DFT results

ScInO3 (R3c) by PBEsol -> bulk modulus 175 GPa
ScInY2O6 (R3), -3% isotropic strain within the (10-10) plane by r2SCAN0 -> calculated electronic band gap 6.6 eV
lutetium orthoaluminate (Imma) by PBE0@PBE -> calculated electronic band gap 7.1 eV
Y2ScInN4 (Cm) by r2SCAN -> wavenumber of the lowest-lying optical phonon at the Brillouin zone centre (negative if imaginary) 110.0 cm-1, mean clamped-ion dielectric constant 8.249, orientationally averaged refractive index in the long-wavelength limit 2.872
monoclinic NiP2 (C2/c), +1.6% biaxial strain in the (100) plane, other dimensions held by MACE-MPA-0+D3(BJ) (machine-learned potential) -> wavenumber of the lowest-lying optical phonon at the Brillouin zone centre (negative if imaginary) 165.7 cm-1
NaTaS3 (C2/m), at a pressure of 2 GPa by r2SCAN -> calculated electronic band gap 1.3 eV
cadmium diphosphide (Pna2_1) by PBE -> calculated minimum direct band gap 1.678 eV; vs experimental value: CdP2 (P43212): band gap = 2.02 eV (single crystal, 293 K)
cubic SrNbO3, -1.5% isotropic strain within the (001) plane by MACE-MPA-0 (machine-learned potential) -> average volume per atom 13 Å³ per atom; vs experimental value: unstrained SrNbO3 (Pnma): volume = 13.07 Å³/atom (diffraction)
SnCdGe2P4 (Cm) by PET-OMat-S (machine-learned potential) -> wavenumber of the lowest-lying optical phonon at the Brillouin zone centre (negative if imaginary) 44.43 cm-1
Cs3MnBr5 (I4/mcm) by r2SCAN -> net spin moment 0.6 Bohr magnetons per atom
ferroelectric lithium metatantalate (R3c), -2.4% isotropic strain within the (0001) plane by GLLB-SC (remark: doubtful) -> CBM effective mass 1.30 m_0
CuSnP2 (I-42d) by optB86b-vdW -> mean density of states in a window of roughly ±0.2 eV centred on EF 0.489 states/eV per atom
tetragonal germanium(IV) oxide, -3.6% strain applied along the [001] axis by PBEsol -> mean transverse normal strain 1.341 %
BST 50/50 (Pm) by PBE -> lattice parameter a 4.039 Å, unit-cell parameter b 3.954 Å, cell parameter along the c axis 8.063 Å, volumetric mass density 5.373 g/cm3, mean nearest-neighbour distance 2.056 Å, β (conventional cell) 90.41 deg
WTeMo2O12 (I4mm), +3% isotropic strain within the (001) plane by SevenNet-l3i5 (machine-learned potential) -> average volume per atom 15 Å³ per atom
EuZnSiSe4 (Ama2) by LDA -> lattice parameter a 10.43 Å, unit-cell parameter b 6.104 Å, cell parameter along the c axis 10.38 Å, volumetric mass density 5.645 g/cm3, mean nearest-neighbour distance 2.420 Å, shortest bond length from Si to its first coordination sphere 2.290 Å
SnSi4Ge5 (I-4) by PBEsol -> E_f 0.0 eV per atom
Al2BN3, 2D form, isotropic in-plane strain of -1% by PET-MAD-S 1.6 (machine-learned potential) -> strain energy 6.208 meV/atom, avg. in-plane σ2D (tension > 0) -2.807 N/m
CoPtAl2 (P2/m), [100], [010] shear strain component = +2.25% by PBEsol -> mean density of states in a window of roughly ±0.4 eV centred on EF 0.429 states/eV per atom, strain energy 2.369 meV/atom, σ_shear 2.608 GPa
Rb2Ag4Mn2O5 (P2_1/c) by PBE+U -> average volume per atom 18 Å³ per atom
PtNiSi4 (R-3m), at 2.5 GPa by PBE -> average volume per atom 15 Å³ per atom
Mg2HfZrO6 (P4/mmm) by r2SCAN -> calculated minimum direct band gap 1.803 eV
marcasite-type ruthenium diantimonide, +1.2% isotropic strain within the (001) plane by vdW-DF-C09 -> average volume per atom 22 Å³ per atom; vs experimental value: unstrained RuSb2 (Pnnm): volume = 21.05 Å³/atom (diffraction)
HgGaSe2, 2D form by PBEsol -> calculated electronic band gap 0.0 eV
K3Au3Sb2 (R-3m), -1.5% strain applied along the [0001] axis by PBE -> wavenumber of the lowest-lying optical phonon at the Brillouin zone centre (negative if imaginary) 27.58 cm-1
Ge3Si2C7 (Cm) by PBE -> shortest bond length from Ge to its first coordination sphere 1.929 Å, d_max from Ge to its first coordination shell 2.667 Å
Sr2ZrTiO6 (P4mm) by rigid-ion Morse (force field) (remark: doubtful) -> relative energy vs. the P4/mmm polymorph 12.65 meV/atom
RhCo2Ni (Pmm2), +2.4% uniaxial strain along [010] by r2SCAN+rVV10 -> net spin moment 1.4 Bohr magnetons per atom
sphalerite-type cadmium(II) selenide, +1% isotropic strain within the (001) plane by PBEsol0 -> calculated minimum direct band gap 1.784 eV; vs experimental value: unstrained CdSe (zincblende, F-43m): band gap = 1.7 eV (300 K)
cubic potassium tin triiodide by WC -> E_f -1.1 eV per atom
TaNb6P7 (P-6m2) by PET-MAD-S 1.6 (machine-learned potential) (remark: without LO-TO splitting) -> ω_max(Γ) 403 cm-1
chalcopyrite silver gallium ditelluride by PBEsol -> lattice parameter a 6.271 Å, cell parameter along the c axis 12.14 Å, volumetric mass density 6.024 g/cm3, mean nearest-neighbour distance 2.662 Å; vs experimental value: a = 6.301, c = 11.96 Å (chalcopyrite, 298 K), density = 6.08 g/cm³ (chalcopyrite, 298 K)